| crystal | symmetry | case | functional | computed band gap [eV] | experiment |
|---|---|---|---|---|---|
| tetragonal Mg3ZnSe4 | P4/mmm, no. 123 | - | PBE+D3 | 0.34 | - |
| Ta2CN | P3m1 | -3% biaxial strain in the (0001) plane, other dimensions held | rev-vdW-DF2 | 0.00 | - |
| monoclinic SnGe5Se2Te4 | Cm, no. 8 | uniaxially strained by -2% along [001] | HSE06@PBE | 0.69 | - |
| Sr2Co2O5 | P4/mmm | no spin | PBE | 0.00 | - |
| cubic RbGaO2 | Fd-3m, no. 227 | at 5 GPa | HSE06@PBE | 4.61 | - |
| monoclinic Ge4SSe3 | Pm, no. 6 | biaxially strained by -3% in the (001) plane | HSE06@PBE | 0.43 | GeS0.25Se0.75 (alloy, Pnma): band gap 1.27 eV (nanostructure, diffuse reflectance) |
| trigonal InAlN2 | P3m1, no. 156 | +1.6% biaxial strain in (0001), no Poisson relaxation | GLLB-SC | 2.01 | Al0.5In0.5N (alloy, wurtzite, P63mc): optical gap 2.56 eV (film, sputtered on sapphire, degenerate n-type 10^20-10^21 cm-3, Burstein-Moss shifted) |
| PtCu2Al3 | P4/mmm | +1.12% shear strain between [001] and [100] | r²SCAN | 0.00 | - |
| TaMoS4 | - | isolated sheet, +1.5% in-plane biaxial strain | PBE | 0.00 | - |
| tetragonal LiNaO | I4/mmm, no. 139 | - | revPBE+D3(BJ)+U | 0.44 | - |
| monoclinic HfTiO4 | C2, no. 5 | biaxially strained by +1% in the (001) plane | B3LYP | 4.37 | HfTiO4 (orthorhombic, Pbcn): optical gap 3.42 eV (film, annealed, indirect allowed transition, XPS Hf:Ti 0.38:0.62, optical absorption) |
| rhombohedral CsKH6GeO6 | R3, no. 146 | - | PBE | 3.84 | - |